First-principles data

| Compound | Space group | System | observed | Method | Remark | Highest-frequency Γ mode without LO–TO splitting [1/cm] |
|---|---|---|---|---|---|---|
| Ni2In-type Mg2Sn | P63/mmc | - | Mg2Sn (antifluorite, Fm-3m): highest zone-centre phonon = 221 cm⁻¹ (ceramic, 300 K, Raman spectroscopy) | PBEsol | without LO-TO splitting | 245 |
| chalcopyrite LiGaTe2 | I-42d | at 2 GPa | LiGaTe2 (I-42d) at ambient pressure: highest zone-centre phonon = 340 cm⁻¹ (Raman and infrared spectra) | PBEsol | without LO-TO splitting | 366 |
| In2AlSb3 | Imm2 | - | - | PBEsol | without LO-TO splitting | 300 |
| 2H-silver indium oxide | - | - | AgInO2 (3-layer polytype, R-3m): highest zone-centre phonon = 614 cm⁻¹ (powder, Raman) | PBEsol | without LO-TO splitting | 639 |
| hcp osmium | - | - | - | PET-OMAD-S (machine-learned potential) | without LO-TO splitting | 225 |
| AlWC2 | P-6m2 | - | - | PET-OMat-S (machine-learned potential) | without LO-TO splitting | 694 |
| 3C-silicon carbide | - | - | highest zone-centre phonon = 797.5 cm⁻¹ (3C (zinc blende), 292 K, FTIR reflectance) | PBEsol | without LO-TO splitting | 788 |
| AlCoRhTi | P4mm | - | - | PBEsol | without LO-TO splitting | 400 |
| B3 zinc(II) oxide | - | +2.4% (001) biaxial strain | unstrained ZnO (P63mc): highest zone-centre phonon = 551.7 cm⁻¹ (single crystal, 10 K, inelastic neutron scattering) | PET-OMat-S+D3(BJ) (machine-learned potential) | without LO-TO splitting | 378 |
| AlCu2Nb | Fm-3m | - | - | LDA | without LO-TO splitting | 276 |
| Al4AsP3 | R3m | - | - | PET-OMAD-S (machine-learned potential) | without LO-TO splitting | 449 |
| B2 ruthenium monosilicide | - | - | - | PET-OMAD-S (machine-learned potential) | without LO-TO splitting | 241 |